Calculated properties

formula & symmetry & system & theory & calculated VBM–CBM gap [eV] & observed \\
\hline
tetragonal Mg$_{2}$Si & #129 & (100) slab, 8.3-Å-thick slab & sX-LDA & 0.0 & bulk Mg2Si (Fm-3m): band gap = 0.77 eV (extrapolated to 0 K) \\